In the lab, unstrained GeTe (Fm-3m) shows a volume of 27.16 Å³/atom (diffraction). mBEEF gives alpha-GeTe (R3m) ((0001) plane strained biaxially by -0.5%) a V/N of 26.2 Å³ per atom.

r2SCAN gives barium silver copper arsenide (BaAgCuAs2) (I-4m2) (cell parameters taken from BaMgCuAs2) a density of states within about 0.2 eV of the Fermi energy of 0.529 states/eV per atom, an isotropically averaged Drude plasma energy of 4.229 eV, an ab-plane unscreened plasma frequency of 4.527 eV, a Drude plasma frequency for light polarized along c of 3.562 eV, a (ρλ)_avg over directions of 15.30 10⁻¹⁶ Ω m² and a basal-plane resistivity scaling figure of merit (ρ_0λ) of 13.45 10⁻¹⁶ Ω m².

r2SCAN gives calcium copper indium sulfide (Ca2CuInS4) (I-42m) (remark: without LO-TO splitting) a top zone-centre optical mode of 299 cm-1.

r2SCAN+SOC gives molybdenum sulfide (MoS3) (Imma) a density of states within about 0.2 eV of the Fermi energy of 0.665 states/eV per atom.